First-principles data

## intermetallic Ti2TaW5 (space group C2/m), +3% biaxial strain in the (001) plane
r2SCAN results
softest optical mode frequency at q = 0 (negative if unstable): 117.1 cm^-1

## Ba2CdF6 (space group P-3m1)
r²SCAN+D4 results
softest optical mode frequency at q = 0 (negative if unstable): -121.1 cm^-1
one-third of the trace of the high-frequency dielectric tensor: 2.558
long-wavelength index of refraction (isotropic average): 1.599
birefringence (ne − no): 0.009

## intermetallic PdSn2 (space group Fm-3m)
HSE06 results
cell volume per atom: 23 Å³ per atom
experiment: PdSn2 (I41/acd): volume = 21.37 Å³/atom (diffraction)

## CaZr2Ir2 (space group I4/mmm), +1.5% biaxial strain in the (001) plane
r2SCAN results
lattice parameter a: 4.577 Å
c lattice constant: 10.85 Å
theoretical density: 8.872 g/cm3
avg. NN distance rNN: 2.796 Å
min. Ca–1NN distance: 3.478 Å
largest Ca–ligand distance in the first coordination shell: 3.548 Å

## YNi4Ga (space group Cmmm)
HSE06 results
remark: without LO-TO splitting
highest optical phonon frequency at Γ: 310 cm^-1

## TlScTe2 (space group R3m)
HSE06 results
enthalpy of formation: -1.1 eV atom⁻¹

## AgBTeSe (space group I212121)
r²SCAN+rVV10 results
remark: doubtful: the cell and its end members may not have kept one structure
formation energy referenced to the I-42d phases of AgBSe2 and AgBTe2: 6.374 meV atom⁻¹

## B4P3Sb (space group Amm2), -0.75% uniaxial strain along [001]
PBEsol results
softest optical mode frequency at q = 0 (negative if unstable): 126.6 cm^-1
isotropic average of the lattice thermal conductivity tensor at room temperature: 167.1 W/(m·K)
average lattice thermal conductivity of the isotopically pure crystal at room temperature: 190.3 W/(m·K)